DFT-PBE predicts that Ba2SrTi3O9 in Pm, no. 6 (+1.6% (001) biaxial strain, out-of-plane dimension fixed) has an electron effective mass of 0.94 mₑ.
MACE-MPA-0 (machine-learned potential) predicts that GeTiO4 in Cmmm, no. 65 has a mean atomic volume of 10.2 Å^3/atom.
DFT-r2SCAN gives In3AlSb4 in Cm, no. 8 (ordered Cm structure with 33% unlike-atom pairs) a mean atomic volume of 33.7 Å^3/atom.
PBE+U predicts that Pd2NiF6 in Cmce, no. 64 has an enthalpy of formation of -1.65 eV atom⁻¹.
HSE03 gives Cu2InAlO4 in P-3m1, no. 164 (ε_biax = -0.8% in the (0001) plane) a calculated direct gap E_g,dir of 3.053 eV.
DFT-PBE predicts that CuRu2P2I2 in F-43m, no. 216 (ε_[111] = +1%, uniaxial) (remark: doubtful) has a longitudinal stress in uniaxial tension (+) or compression (−) of 0.890 GPa.
PW91 predicts that Al3P2As in P3m1 (-2.4% biaxial strain in the (0001) plane, other dimensions held) has a strain energy per atom of 15.89 meV/atom and an avg. in-plane stress (+ = tension) of -5.136 GPa.
DFT-PBE predicts that a 2D form of HfSSe has a lowest zone-center optical phonon frequency (negative if imaginary) of 100.5 cm^-1.
DFT-PBEsol gives VSi4C5 in Imm2, no. 44 an electronic density of states near the Fermi level (within about 0.2 eV) of 0.305 states/eV per atom, a spin polarisation in the vicinity of the Fermi level of 80.79 % and a maximum local spin moment of 0.644 μB.
vdW-DF-C09 predicts that titanium(III) chloride in P-31m, no. 162 has a mean atomic volume of 21.8 Å^3/atom. Measurements on TiCl3 (R-3) find a volume of 24.04 Å³/atom (diffraction).
MACE-MPA-0 (machine-learned potential) predicts that PbTi2SnO6 in P4mm (remark: doubtful: it relaxed to a cell whose proportions differ from the given one's by over 8%) has an enthalpy of formation of -2.48 eV atom⁻¹.
rigid-ion Morse (force field) predicts that ZrTiGe4O12 in C2, no. 5 (remark: without LO-TO splitting) has a highest Γ-point phonon frequency of 1036 cm^-1.
DFT-r2SCAN gives Ta3AlC2 in P63/mmc (-1% uniaxial strain along [0001]) a mean lateral strain ε_lat of 0.241 %.
PET-OMat-S (machine-learned potential) gives RhSn in P63/mmc, no. 194 an enthalpy of formation of -0.45 eV atom⁻¹.
DFT-PBE gives AgGa4 in P-6m2, no. 187 a calculated band gap of 0.00 eV.
PET-OMat-S (machine-learned potential) predicts that YCoPb5 in P4/mmm, no. 123 has a single-crystal elastic constant C44 of 2.96 GPa and a ν (Hill average) of 0.425.
DFT-PBEsol predicts that Na2Nb3S6 in R32, no. 155 (remark: doubtful) has an electronic density of states near the Fermi level (within about 0.4 eV) of 0.296 states/eV per atom.
DFT (LDA) gives GaVCGe in P3m1, no. 156 (at 1.5 GPa) (remark: doubtful) a maximum local spin moment of 1.528 μB.
PET-OMAD-S (machine-learned potential) predicts that Al2PAs in P3m1 has a mean atomic volume of 21.6 Å^3/atom.
SCAN gives Pb2Ga in I4/mmm, no. 139 (remark: doubtful: it includes the strain energy of another functional's geometry) an enthalpy of formation of 0.10 eV atom⁻¹.
r2SCANh predicts that LuScTa2O8 in P2 (-0.75% biaxial strain in the (001) plane) has a calculated direct gap E_g,dir of 5.609 eV.
DFT-PBE gives strontium copper tungstate in Fm-3m, no. 225 a magnetization M of 0.10 Bohr magnetons per atom.
DFT-PBEsol predicts that Ni3Ag3Sn2 in P4mm (at 10 GPa) has a calculated band gap of 0.00 eV.
DFT-PBE predicts that TiNbSi2 in Immm, no. 71 (ε_biax = -0.5% in the (001) plane) has an electronic density of states near the Fermi level (within about 0.2 eV) of 0.482 states/eV per atom, a ⟨v_F⟩ of 5.451 10⁵ m/s, a strain energy per atom of 0.445 meV/atom and an avg. in-plane stress (+ = tension) of -0.877 GPa.
PBE+D3(BJ) predicts that MoVS2Se2 in P-6m2, no. 187 (ε_biax = +1.5% in the (0001) plane) has a mean atomic volume of 18.4 Å^3/atom.
r2SCAN+rVV10 gives paraelectric SbSI in Pnma (+2.4% uniaxial strain along [010]) a mean atomic volume of 30.4 Å^3/atom. In the lab, unstrained SbSI (Pnma) shows a volume of 29.49 Å³/atom (diffraction).
WC gives Sr2ZrTiO6 in P4/mmm a calculated band gap of 1.79 eV.
rev-vdW-DF2 predicts that K4HgP2 in R-3m, no. 166 (remark: doubtful) has a harmonic average of the effective mass of holes over crystal directions of 2.220 mₑ.
DFT (LDA) predicts that HfTaSe4 in C2/m, no. 12 (-3% (001) biaxial strain, out-of-plane dimension fixed) has an electronic density of states near the Fermi level (within about 0.2 eV) of 0.354 states/eV per atom.
DFT-r2SCAN gives Cd2Bi in P-6m2 (remark: doubtful: it includes the strain energy of another functional's geometry) an enthalpy of formation of 0.17 eV atom⁻¹.
DFT-PBEsol gives a sheet of Mo3S5Te (+1% biaxial strain in its plane) a harmonic average of the effective mass of holes over crystal directions of 4.342 mₑ, a strain energy per atom of 2.587 meV/atom and an average in-plane stress σ_2D (+ tensile, − compressive) of 1.522 N/m.
DFT-PBE gives Li2VO3 in Cc, no. 9 (NM calculation) a mean atomic volume of 8.5 Å^3/atom.